Ti6PdPt [Pm-3] (+2.25% biaxial strain in the (110) plane, other dimensions held) was studied in r2SCAN, where its DOS near EF (about ±0.2 eV) equals 1.272 states/eV per atom, its strain energy equals 16.35 meV/atom and its mean biaxial stress (tension positive) equals 6.881 GPa.
Eu2FeH6 [Fm-3m] (-0.5% biaxial strain in the (001) plane) was studied in MACE-MPA-0 (machine-learned potential) (remark: without LO-TO splitting), where its top zone-centre optical mode equals 1619 cm^-1.
Within LDA, PH4Br [P4/nmm] (+4.5% shear strain between [100] and [001]) is found to have a computed smallest direct gap of 3.916 eV.
Experiment gives Cu2MnSnS4 (I-42m) an ordered moment of 4.28 μB (for Mn, at 2 K, by neutron diffraction, on a single crystal). stannite Cu2MnSnS4 [I-42m] (+1.5% biaxial strain in the (110) plane, other dimensions held) was studied in r2SCAN, where its highest spin moment of any atom equals 4.344 μ_B, its strain energy equals 4.551 meV/atom and its mean biaxial stress (tension positive) equals 2.341 GPa.
Within PBEsol, SnSi2Ge2 [Cm] (at 1 GPa) is found to have a volume of 23 Å³ per atom.
Within MS0, Sc4IrAg3 [P4/mmm] is found to have a formation energy per atom of -0.6 eV per atom.
Within HSEsol, Sc2Te2O6ClF [Pm] is found to have a computed smallest direct gap of 4.729 eV.
RbCs4AuP2 [R-3m] was studied in HSE03, where its softest optical mode frequency at q = 0 (negative if unstable) equals 26.56 cm^-1.
When CaTeO4 (Pna21) is measured, the volume is 16.87 Å³/atom (293 K, diffraction). CaTeO4 [P2/c] was studied in PET-OMat-S (machine-learned potential), where its volume equals 14 Å³ per atom.
Within HISS, BiFeB2O6 [R-3] (remark: not the ground state) is found to have an elastic-constant Debye temperature TD of 531.0 K.
CaMn2As2 [P-3m1] was studied in r2SCAN+SOC (remark: not the ground state), where its DOS near EF (about ±0.2 eV) equals 0.293 states/eV per atom, its highest spin moment of any atom equals 4.365 μ_B and its maximum magnitude of the site-projected orbital moment equals 0.006 μ_B.
Within r2SCAN, Cd4Hg2S3TeSe2 [Cm] is found to have a crystal density of 6.038 g/cm3, a nearest-neighbor distance averaged over all atoms of 2.588 Å, a cell parameter a of 22.34 Å, a lattice constant b of 4.314 Å, a cell length c of 7.036 Å and a β angle of the conventional unit cell of 90.09 degrees.